Simulation summary

Crystal & Symmetry & Case & measured & Functional & Remark & Result \\
\hline
trigonal Bi2CaMg2 & #164 & under uniaxial strain of -1.5% in the [0001] direction & unstrained Bi2CaMg2 (P-3m1): hole mass 0.46 m_e (single crystal, density-of-states mass from room-temperature Seebeck and Hall data) & DFT-PBEsol & - & harmonic mean of the directional hole effective masses 0.100 m₀; strain energy per atom 1.223 meV/atom; tension-positive uniaxial stress -0.808 GPa \\
Hf4PtS8SeTe & - & two-dimensional (2D) nanosheet & - & DFT-PBE & - & ionization energy 5.10 eV \\
MoSe4W & - & two-dimensional (2D) nanosheet & - & MACE-MPA-0+D3(BJ) (machine-learned potential) & - & formation energy from the elements -0.56 eV/atom \\
trigonal MgO3Zn2 & #156 & - & - & DFT (r2SCAN) & - & formation energy from the elements -2.07 eV/atom \\
tetragonal BePbS2 & #123 & - & - & PET-OMat-S (machine-learned potential) & - & formation energy from the elements 0.00 eV/atom \\
corundum-type In2O3 & #167 & - & highest zone-centre phonon 590 cm⁻¹ (the highest Raman-active mode, of Eg symmetry, at room temperature, by Raman scattering, on a powder) & DFT-PBEsol & without LO-TO splitting & maximum zone-center phonon frequency (no LO-TO splitting) 589 cm⁻¹ \\
monoclinic Hg2Pb3Te5 & #12 & -1.2% (100) biaxial strain & - & MACE-MPA-0 (machine-learned potential) & - & mean atomic volume 32.8 Å³ per atom \\
Sn3SiO8 & C2/m & on the lattice of Sn3GeO8 & - & PBE0@PBE & - & computed minimum vertical band gap 2.984 eV \\
In2BiSbS4 & C2/m & - & - & DFT-PBEsol & without LO-TO splitting & maximum zone-center phonon frequency (no LO-TO splitting) 218 cm⁻¹ \\
rhombohedral Ca2GePd3 & #166 & - & - & DFT (r2SCAN) & - & formation energy from the elements -0.81 eV/atom \\
cubic Ge3Si5 & #215 & - & - & DFT-PBEsol & - & lowest optical phonon frequency at Γ (imaginary shown as negative) 90.97 cm⁻¹ \\
Fe2CrO4 & Imma & - & - & vdW-DF-cx & - & mean atomic volume 10.2 Å³ per atom \\
Sc4YInN6 & Pm & - & - & HSE06+D3(BJ)-ATM & - & computed minimum vertical band gap 1.560 eV \\
rutile O2V & - & under uniaxial strain of -1.2% in the [001] direction & - & DFT (LDA) & - & N(E) within ~0.2 eV of E_F 0.656 states/eV per atom; electron spin polarization in an energy window around E_F 51.75 %; largest single-site spin moment (m_max) 0.698 μB \\
rhombohedral Bi8Se9 & #166 & - & formation enthalpy -500 kJ/mol (powder, 298 K, EMF of concentration cells) & rev-vdW-DF2 & - & formation energy from the elements -0.32 eV/atom \\
Sn2ZrTiO6 & P4mm & - & - & MACE-MPA-0 (machine-learned potential) & without LO-TO splitting & maximum zone-center phonon frequency (no LO-TO splitting) 808 cm⁻¹ \\
trigonal N3NbTa2 & #143 & - & - & DFT (r2SCAN) & - & formation energy from the elements -1.38 eV/atom \\
trigonal AlAsIn2P2 & #156 & - & - & DFT-PBEsol & - & formation energy from the elements -0.28 eV/atom \\
rhombohedral NbSc2Se6Ta & #146 & at a pressure of 0.5 GPa & - & DFT-PBE & - & (V − V_0)/V_0 -0.860 % \\
Bi2RuFeO6 & C2/m & - & - & MACE-MPA-0 (machine-learned potential) & - & mean atomic volume 13.1 Å³ per atom \\
rhombohedral AlGaIn2S6 & #146 & - & - & MACE-MPA-0 (machine-learned potential) & - & modulus of rigidity (Hill average) 24.78 GPa; E_VRH 67.35 GPa; c11 124.7 GPa; c12 73.22 GPa; c13 49.12 GPa; c33 126.2 GPa \\
orthorhombic FeLi2O3 & #36 & +1% (100) biaxial strain & - & DFT-PBEsol & doubtful & harmonic mean of the directional hole effective masses 3.673 m₀ \\
orthorhombic CaCuOS & #47 & at a pressure of 20 GPa & - & DFT-PBE & - & mean atomic volume 13.7 Å³ per atom \\
C15 Zn2Zr & - & - & - & DFT-PBEsol & - & N(E) within ~0.2 eV of E_F 1.266 states/eV per atom; modulus of rigidity (Hill average) 59.80 GPa; E_VRH 153.6 GPa; c11 198.0 GPa; c12 79.04 GPa; c44 60.00 GPa \\
InGaS2 & - & sheet, on the lattice of InGaSe2 & - & DFT-PBEsol & doubtful & ionization energy 6.06 eV \\
orthorhombic NbO4Ti & #65 & - & - & DFT-PBEsol & - & formation energy from the elements -2.91 eV/atom \\
β-N4Si3 & - & P63 before optimization & volume 10.40 Å³/atom (295 K, diffraction) & DFT-PBEsol & - & mean atomic volume 10.5 Å³ per atom \\
cubic F2Sr & #225 & - & volume 15.54 Å³/atom (diffraction) & rev-vdW-DF2 & - & mean atomic volume 16.5 Å³ per atom \\
tetragonal Au4MnO4 & #121 & - & - & DFT-PBE & - & N(E) within ~0.2 eV of E_F 0.408 states/eV per atom; electron spin polarization in an energy window around E_F 59.76 %; largest single-site spin moment (m_max) 0.628 μB \\
monoclinic BiMn2O7V & #8 & - & - & PBE+U & - & net magnetic moment μ 0.73 μB/atom \\
orthorhombic GeSe2Sn & #31 & - & - & DFT (LDA) & - & computed E_gap 0.21 eV \\
orthorhombic Ba2CaO9Ti3 & #65 & +1.2% shear, axes [001] and [100] & - & DFT-PBEsol & - & strain energy per atom 0.605 meV/atom; τ 1.375 GPa \\